## MgZnSe2, (11-20) film, about 8 Å thick, with Te for the outermost Se
HSE06@PBE results
ionization energy: 6.5 eV

## gallium monoarsenide, (110)-oriented surface, 18.4 Å slab
PBE+D3(BJ) results
ionization energy: 4.9 eV
experiment: ionisation energy = 5.56 eV ((110) face)

## Bi2 In1 Sb3 Te9 (space group Cm, monoclinic), freestanding sheet, number of layers: 1
r2SCAN+D4 results
remark: doubtful
ionization energy: 5.3 eV

## Al4 Ga1 P5 (space group R3m, rhombohedral), (112̄0)-oriented surface, 5.8 Å slab
DFT-r2SCAN results
ionization energy: 5.8 eV

## zinc-blende cadmium monoxide, (110)-oriented surface, 10.9 Å slab
RPBE+D3 results
ionization energy: 5.6 eV

## tetragonal gamma-lithium aluminium oxide, (001)-oriented surface, 9.4 Å slab
PBEsol+D3(BJ) results
ionization energy: 6.3 eV

## Al1 As3 Ga1 In1 (space group P3m1, trigonal), (112̄0)-oriented surface, 6.2 Å slab
HSE06@PBE results
ionization energy: 5.5 eV

## indium mononitride, (112̄0)-oriented surface, 5.3 Å slab
DFT-PBE results
ionization energy: 5.2 eV

## hexagonal gallium monotelluride, freestanding sheet, 3-layer slab
PBE+D3(BJ) results
ionization energy: 4.7 eV
experiment: GaTe (C2/m): ionisation energy = 4.95 eV

## Al2 S1 Se1, freestanding sheet
HSE06@PBE results
remark: doubtful
ionization energy: 6.6 eV

## Al5 N6 Sc1 (space group C2/m, monoclinic), (010)-oriented surface, 13.2 Å slab
DFT-PBEsol results
ionization energy: 4.7 eV

## InSe, sheet
r2SCAN+D4 results
ionization energy: 6.3 eV

## Ag2CO3 (space group P21/m), (001) surface, 5.0 Å film
DFT-PBE results
ionization energy: 5.8 eV

## NaMgAs (space group P4/nmm), (101) surface, 11.2 Å film
LAK results
ionization energy: 5.0 eV

## As1 Be1 Na1 (space group P6₃/mmc, hexagonal), (112̄0)-oriented surface, 9.6 Å slab
HSEsol results
ionization energy: 5.0 eV

## Hf1 O4 Sn1 (space group Cmmm, orthorhombic), (010)-oriented surface, 10.2 Å slab
DFT-PBEsol results
ionization energy: 7.0 eV

## Ge1 O3 Se1 Sn1, freestanding sheet
PW91 results
ionization energy: 6.7 eV

## CuInSeS (space group Cc), (010) surface, 4.0 Å film
DFT-r2SCAN results
ionization energy: 5.6 eV

## Ga1 In1 N2 (space group P3m1, trigonal), (112̄0)-oriented surface, 6.7 Å slab
PBE+D3(BJ) results
ionization energy: 5.4 eV

## Pb1 S1 Se1 Sn1 (space group R3m, rhombohedral), (112̄0)-oriented surface, 6.3 Å slab
WC results
ionization energy: 4.3 eV

## α-PbO2-type tin(IV) oxide, (001)-oriented surface, 10.5 Å slab
DFT (LDA) results
ionization energy: 7.5 eV
experiment: SnO2 (rutile, P42/mnm): ionisation energy = 8.5 eV

## Pb4S3Se (space group R-3m), (10-10) surface, 6.2 Å film
revPBE results
ionization energy: 4.4 eV

## Al4 F3 N3 (space group C2, monoclinic), (100)-oriented surface, 16.4 Å slab
DFT-r2SCAN results
ionization energy: 4.9 eV

## Cd4 La1 Na1 P4 (space group P2/m, monoclinic), (100)-oriented surface, 14.0 Å slab
DFT-PBEsol results
ionization energy: 4.3 eV

## Al1 In2 N4 Sc1 (space group Cm, monoclinic), (010)-oriented surface, 3.4 Å slab
DFT-PBE results
ionization energy: 4.9 eV

## gallium mononitride, (101̄0)-oriented surface, 13.8 Å slab
HSE06@PBE results
ionization energy: 6.5 eV
experiment: GaN (P63mc): ionisation energy = 7.5 eV (p-type; sum of electron affinity and band gap)

## Cd3 Se1 Te2 (space group I4̄m2, tetragonal), (100)-oriented surface, 6.7 Å slab
DFT-HSE06 results
ionization energy: 5.8 eV

## Ga1 In1 S2 (space group R3m, rhombohedral), freestanding sheet, number of layers: 1
vdW-DF results
remark: doubtful
ionization energy: 6.4 eV

## Mg2SnBr6 (space group C2/m), sheet, 1 layer
TPSS results
ionization energy: 6.4 eV

## GeSSe (space group P3m1), sheet, 2 layers
HSE03 results
ionization energy: 6.2 eV

## zinc-blende SnC (space group F-43m), (110) surface, 10.8 Å film, hydrogen-capped
HSE06@PBE results
ionization energy: 4.9 eV

## N2 Na1 Ta1 (space group R3̄m, rhombohedral), (112̄0)-oriented surface, 9.3 Å slab
DFT-r2SCAN results
ionization energy: 3.9 eV